As measured, unstrained InAgSe2 (chalcopyrite, I-42d) has a = 6.102, c = 11.69 Å (298 K) and a density of 5.8 g/cm³.
Task: estimate the HSE06 result for tetragonal InAgSe2 (-3% uniaxial strain along [110]).
Answer: a 6.076 Å, lattice constant c 12.14 Å, mass per unit volume 5.642 g/cc, mean nearest-neighbour distance 2.614 Å, minimum distance from Se to its nearest neighbors 2.598 Å and maximum first-shell bond length around selenium 2.662 Å

Q: What does r²SCAN+D3(BJ) give for TaIn2AsO8 (Cmmm) (remark: doubtful)?
A: The effective mass of electrons is 0.59 m_0.

Task: estimate the MACE-MPA-0 (machine-learned potential) result for Sc4NSe3 (Cmmm) (remark: without LO-TO splitting).
Answer: highest optical phonon frequency at Γ 376 cm^-1

Task: estimate the SCAN+rVV10 result for C15 TaV2 (Fd-3m) (-1.6% biaxial strain in the (111) plane).
Answer: density of states N(E) averaged over approximately E_F ± 0.2 eV 1.327 states/eV per atom, total energy per atom referenced to zero strain 3.232 meV per atom and direction-averaged in-plane stress σ_ip (positive for tension) -3.528 GPa

Q: What does r2SCAN give for Hf2GeN4 (I-42d) (-1.2% uniaxial strain along [001])?
A: The a is 7.359 Å, the lattice constant c is 6.542 Å, the mass per unit volume is 9.105 g/cc, the mean nearest-neighbour distance is 1.914 Å, the minimum distance from N to its nearest neighbors is 1.855 Å and the maximum first-shell bond length around nitrogen is 2.181 Å.

Q: What does rMS-RPBEl give for HfGeO4 (Cmmm) (+3% biaxial strain in the (001) plane, other dimensions held)?
A: The calculated E_g (direct) is 1.616 eV.

Task: estimate the PET-MAD-S 1.6 (machine-learned potential) result for ordered Sr0.5Ca0.5Br2 (Cmmm).
Answer: formation enthalpy -2.47 eV per atom

Experimentally, ZrBaO3 (Pm-3m) has a volume of 14.73 Å³/atom (diffraction).
Q: What does rigid-ion Morse (force field) give for ZrBaO3 (Imma) (remark: doubtful)?
A: The atomic volume is 14.8 Å³ per atom.